DFT results

AlGe₂TaO₈ in I4̄m2 by LDA (remark: doubtful) => electron effective mass 0.41 m_e
TiCo₂Hg(110) surface in Fm3̄m, d_slab = 8.6 Å by PBE => density of states within about 0.2 eV of the Fermi level 0.983 states/eV per atom
FePtNi₆ in P4/mmm by MACE-MPA-0 (machine-learned potential) => formation energy -0.07 eV/atom
TaNbCN in R3m, (11-20) surface, 7.8 Å film by SevenNet-l3i5 (machine-learned potential) => surface energy 2.24 J/m2
IrSi, (100)-oriented film, ~8 Å thick by PBE => work function 4.99 eV
CsCdF3 in R-3m, under +3% of biaxial strain in the (111) plane (on the ordered crystal's own axes) by r2SCAN => computed widest gap near the Fermi level 3.869 eV, computed gap between filled and empty levels 3.869 eV
SnSi₅C₆ in P3m1 by PBEsol => lattice constant a 3.163 Å, lattice constant c 15.59 Å
CuAu-type NiPt(101) surface, d_slab = 17.4 Å by PBE => surface energy 1.68 J/m2
BaTiNi₂Sb₂(112̄0) surface in R3m, d_slab = 4.3 Å by MACE-MPA-0 (machine-learned potential) => surface energy 0.88 J/m2
AgF₂ in P2₁/c, atomically thin sheet, number of layers: 2 by PBE+D3(BJ) => ionization potential 7.08 eV
LiOsO3 in R-3c by PBE => lattice constant a 5.144 Å, lattice constant c 13.25 Å [measured: a = 5.064, c = 13.211 Å (300 K, neutron powder diffraction)]
MoSnSi(0001) surface in P3₂12, d_slab = 4.7 Å by PBEsol => computed band gap 0.00 eV
InB₂N₃ in P6₃/mcm, Be_B defect, 1 out of 12 by LDA => lattice constant a 4.878 Å, lattice constant c 6.860 Å, mean distance from the doped site to its 3 nearest neighbours 1.604 Å, change in volume per atom -0.371 %
cotunnite (PbCl2) in Pnma, (010) surface, 9.0 Å film by LDA => ionization potential 7.30 eV
KFeSe2 in C2, neutral K vacancy, 32-atom cell by PBEsol (remark: doubtful) => net spin moment of the cell 0.097 μB, largest spin moment on one atom 2.555 μB
InGaPSb in P3m1, Pb substituting for In, 1 in 9 by r2SCAN+D3(BJ) => density of states within about 0.4 eV of the Fermi level 0.175 states/eV per atom
Pb₃HfZrTiO₉ in Cm by PBE => density 8.483 g/cm³, mean distance to the nearest neighbour 2.083 Å, lattice constant a 10.24 Å, lattice constant b 5.803 Å, lattice constant c 7.137 Å, β of the conventional cell 90.34 °
Cs₂PbGeIBr₅ in I4mm by PBEsol (remark: doubtful: the cell and its end members may not have kept one structure) => energy of mixing from Cs2PbGeI6 and Cs2PbGeBr6 in the Fm-3m structure 4.255 meV/atom
RbGeCl3 in P21/m, (100) surface, 21.9 Å film by HSE06@PBE => computed smallest direct gap 4.665 eV [measured: bulk RbGeCl3 (P21/m): optical gap = 3.9 eV (powder, UV-visible absorption edge)]
GaAlP₂ in Pmn2₁ by SCAN (remark: doubtful: it includes the strain energy of another functional's geometry) => formation energy -0.60 eV/atom
SnSi₂Ge₃ in P3m1, Bi_Sn defect, 1 out of 4 by LDA => density of states within about 0.4 eV of the Fermi level 0.171 states/eV per atom
hexagonal ReB₂ in P6₃/mmc by AM05 => density of states within about 0.2 eV of the Fermi level 0.210 states/eV per atom
Co2GeSi in P21, (100) surface, 8.9 Å film by WC => surface energy 1.79 J/m2
SnPtS₂Se₂ in Pm, atomically thin sheet, 1L by rev-vdW-DF2 (remark: doubtful) => electron affinity 5.19 eV
AuCu₂I₃ in P3m1, V_Cu⁰ defect (site 2 of 4), simulation box of 36 atoms by PBEsol => mean outward shift of the defect site's first shell of neighbours -0.082 Å, largest shift of a host atom 0.845 Å
Mg₂Cd₄S₅Se in P3m1, Au_Mg defect (next to 1 S and 3 Se), 1 out of 6 by r2SCAN+rVV10 => computed widest gap near the Fermi level 1.123 eV, computed gap between filled and empty levels 0.000 eV
L10 MnGa in P4/mmm, (110) surface, 3.8 Å film by r2SCAN => magnetic moment 1.92 μB/atom
LuAuGe in P6₃mc by LDA (remark: doubtful) => density of states within about 0.2 eV of the Fermi level 0.133 states/eV per atom
Mg2SnZnO4 in I4mm, (110) surface, 4.3 Å film by PBE (remark: doubtful: it includes the strain energy of another functional's geometry) => surface energy 0.47 J/m2
La₂NiSi₃ in P6̄m2 by PBE => density of states within about 0.4 eV of the Fermi level 0.700 states/eV per atom
TaSe₂, V_Se⁰ defect in a sheet, Se-rich environment, 36 atoms per supercell by PBE => formation energy 1.48 eV
L21 NbNi₂Al by PET-OMat-S (machine-learned potential) => volume 13.4 Å³/atom